First-principles data

Formula	Space group	System	Theory	Remark	Highest phonon wavenumber at q = 0 (without LO–TO splitting) [cm^-1]	experiment
rock-salt TiN	Fm-3m	-	GFN1-xTB (tight binding)	without LO-TO splitting	283	-
CdMgTe2	P3m1, No. 156	-	DFT (PBE)	without LO-TO splitting	236	-
GeSi7	Pm, No. 6	ε_[001] = -1.2%, uniaxial	Tersoff (force field)	without LO-TO splitting	536	-
BAs	P63/mmc	+3% biaxial strain in the (0001) plane, other dimensions held	GFN1-xTB (tight binding)	without LO-TO splitting	713	unstrained BAs (zinc blende, F-43m): highest zone-centre phonon = 698 cm⁻¹ (single crystal, 294 K, Raman spectroscopy)
NaHF2 (sodium acid fluoride)	R-3m, No. 166	ε_[0001] = -3.6%, uniaxial	optB86b-vdW	without LO-TO splitting	1624	unstrained NaHF2 (R-3m): highest zone-centre phonon = 1500 cm⁻¹ (A2u, HF2 asymmetric stretch, broad band, vibrational and neutron spectroscopy)
1T-hafnium(IV) selenide	-	-	rev-vdW-DF2	without LO-TO splitting	215	-
GeSi4C5	R3m, No. 160	-	GFN1-xTB (tight binding)	without LO-TO splitting	773	-
CuAu-type InGaAs2	-	ε_[110] = -1.5%, uniaxial	PBE+D3(BJ)	without LO-TO splitting	246	-
defect chalcopyrite HgGa2Se4	I-4	+1.5% uniaxial strain along [001]	DFT (PBEsol)	without LO-TO splitting	255	-
YSc2InN4	P2/m	-	DFT (PBEsol)	without LO-TO splitting	611	-
ceria (CeO2)	Fm-3m	-	DFT (PBE)	without LO-TO splitting	419	highest zone-centre phonon = 465 cm⁻¹ (fluorite)
KCdLuH6	P3m1, No. 156	-	SevenNet-0 (machine-learned potential)	doubtful: it relaxed to a cell whose proportions differ from the given one's by over 8%; without LO-TO splitting	1661	-
CaTiFe4	F-43m	-	MACE-MPA-0 (machine-learned potential)	without LO-TO splitting	251	-
ZrPdS4	P2/m, No. 10	-	DFT-LDA	without LO-TO splitting	337	-
TiSiO4 (titanium orthosilicate)	F-43m, No. 216	under +2.4% shear between [110] and [001]	rigid-ion Morse (force field)	without LO-TO splitting	1059	-
Ba2NF	P-3m1, No. 164	biaxial ε∥ = +1.5%, (0001) plane	DFT (PBE)	without LO-TO splitting	398	-
alpha-LiAlO2	R-3m	-1.2% biaxial strain in the (0001) plane	DFT (PBEsol)	without LO-TO splitting	730	-
Fe3CoPtNi	P4mm, No. 99	-	SevenNet-l3i5 (machine-learned potential)	without LO-TO splitting	310	-
ZrW2MoN4	P3m1, No. 156	-	PET-OMAD-S (machine-learned potential)	without LO-TO splitting	930	-
RuCo2Al	Fm-3m, No. 225	-	DFT (PBEsol)	without LO-TO splitting	324	-
SrMnIn2	I4/mmm, No. 139	-	MACE-MPA-0 (machine-learned potential)	not the ground state; without LO-TO splitting	155	-
L12 AuAg3	Pm-3m, No. 221	-	CHGNet 0.3.0 (machine-learned potential)	without LO-TO splitting	112	-
Na8Li3InPb4	P-6m2, No. 187	-	PET-MAD-S 1.6 (machine-learned potential)	without LO-TO splitting	257	-
LiInOTe	Pmm2, No. 25	biaxial ε∥ = -0.75%, (001) plane	DFT (PBE)	without LO-TO splitting	399	-